Computed values

| Formula | Space group | System | Method | Theoretical bandgap energy [eV] | expt. |
|---|---|---|---|---|---|
| ordered Sn₀.₅Ge₀.₅O | P4/nmm | -1% uniaxial strain parallel to [100] | r2SCAN+rVV10 | 0.87 | - |
| ordered AgIn₀.₅Ga₀.₅Se₂ | I4̄ | - | DFT (r2SCAN) | 0.59 | AgIn0.5Ga0.5Se2 (alloy, I-42d): band gap 1.4 eV (optical transmission edge) |
| ordered Mg₀.₂₅Cd₀.₅Hg₀.₂₅Te | Pm | - | PBE0 | 1.92 | - |
| delafossite AgAlO2 | R-3m | +1.6% biaxial strain in the (10-10) plane | B1WC | 2.68 | unstrained AgAlO2 (3-layer polytype, R-3m): band gap 3.2 eV (powder, diffuse reflectance) |
| full-Heusler MnRh₂Si | - | - | PBEsol+DMFT | 0.00 | - |
| BeCd₃Se₄ | P4̄3m | - | evGW0@r2SCAN | 2.21 | - |
| Mg3Al | Fm-3m | - | hybrid DFT (HSE06) | 0.00 | - |
| Ru₃As₇P₅ | P1 | - | r2SCAN+D3(BJ) | 0.89 | - |